HSE06@PBE predicts that GaAl2BAs4 (Cm) has a theoretical band gap of 0.87 eV.
PBE+U predicts that FeSO4F (C2/c) has a volume of 12.5 Å³/atom.
rigid-ion Morse (force field) predicts that ZrSi2O6 (C2/c) has a bulk modulus of 128 GPa.
PBEsol gives epsilon-FeSi (P2_13) a bulk modulus of 240 GPa. When it is measured, the bulk modulus is 172 GPa (B20, powder, X-ray diffraction in multianvil apparatus).
optB88-vdW gives clinopyroxene MgGeO3 (C2/c) (on the lattice of MgSiO3) a theoretical band gap of 3.23 eV. When unstrained MgGeO3 (Pbca) is measured, the optical gap is 5.68 eV (polycrystal, 295 K, diffuse reflectance).
rVV10 gives a nanosheet of GeSb2S2Te2 a lowest optical phonon at the zone centre (negative if imaginary) of 30.81 cm⁻¹.
PBE predicts that WFeB (Fmmm) has a density of 12.54 g/cm³, a mean distance to the nearest neighbour of 2.294 Å, a lattice constant a of 4.568 Å, a lattice constant b of 7.597 Å, a lattice constant c of 7.649 Å and a mean distance from the W site to its 15 nearest neighbours of 2.672 Å.
LDA gives Ni (Fm-3m) a volume of 10.0 Å³/atom. Experiment gives it a volume of 10.94 Å³/atom (293 K, diffraction).
RPBE predicts that HfV2IrO8 (C2/m) has a net magnetic moment of 0.08 μB/atom.
PBEsol gives TiSiO4 (C2) (+2% biaxial strain in the (010) plane) a lattice constant a of 14.61 Å, a lattice constant b of 5.145 Å, a lattice constant c of 9.502 Å, a density of 2.480 g/cm³, a mean distance to the nearest neighbour of 1.693 Å and a shortest distance from Ti to its first shell of neighbours of 1.793 Å.
MEAM (force field) predicts that MnFeNi6 (P4/mmm) (remark: without LO-TO splitting) has a highest zone-center phonon frequency of 306 cm-1.
optB86b-vdW gives La2Ag2ZnSn (Pc) (remark: doubtful: it includes the strain energy of another functional's geometry) a formation energy of -0.44 eV/atom.
EAM (force field) gives Fe2CoPt (Cmcm) (remark: without LO-TO splitting) a highest zone-center phonon frequency of 319 cm-1.
PBEsol gives TiCo (Pm-3m) (at 12 GPa) a volume of 11.9 Å³/atom.
GFN1-xTB (tight binding) gives Ge-IV a volume of 22.6 Å³/atom. As measured, Ge (Fd-3m) has a volume of 22.63 Å³/atom (298 K, diffraction).
PBEsol predicts that Au2HgSnSe4 (I-42m) has a density of 7.843 g/cm³, a mean distance to the nearest neighbour of 2.585 Å, a lattice constant a of 6.058 Å, a lattice constant c of 11.87 Å and a mean distance from the Au site to its 4 nearest neighbours of 2.562 Å.
WC gives HgSnCO (R3m) (+1.8% shear strain between [1-100] and [0001]) (remark: without LO-TO splitting) a highest zone-center phonon frequency of 609 cm-1.
PET-OMat-S (machine-learned potential) predicts that TaCu (R-3m) has a lowest optical phonon at the zone centre (negative if imaginary) of 99.49 cm⁻¹.
MACE-MPA-0 (machine-learned potential) gives InB5N6 (P3m1) (remark: without LO-TO splitting) a highest zone-center phonon frequency of 1175 cm-1.
MACE-MPA-0 (machine-learned potential) gives AlSbO3 (Pm-3m) a formation energy of -1.98 eV/atom.
optB88-vdW gives In2GaAlO6 (P-6m2) (+1.6% uniaxial strain along [0001]) a mean electron effective mass of 0.23 m_e.
PBEsol gives ScInN2 (C2/m) (+2.25% shear strain between [001] and [010]) a theoretical smallest direct gap of 1.429 eV.
PBE predicts that Ti7NiSi8 (Cm) (at 12 GPa) has a theoretical band gap of 0.00 eV.
PBEsol gives xenotime YPO4 (I41/amd) (+6.75% shear strain between [100] and [001]) a theoretical band gap of 5.90 eV. When unstrained YPO4 (I41/amd) is measured, the optical gap is 8.55 eV (powder, 7 K, exciton peak in VUV luminescence excitation spectrum).